## In3GaP4 (P-43m)
r2SCAN+rVV10 results
volume: 27.4 Å3/atom

## YbAu2 (I4/mmm)
r²SCAN results
volume: 20.8 Å3/atom
observed: volume 19.54 Å³/atom (diffraction)

## Lu2UO6 (P2/c)
r²SCAN results
volume: 12.1 Å3/atom

## mu-phase Ta7Fe6
r²SCAN results
volume: 14.8 Å3/atom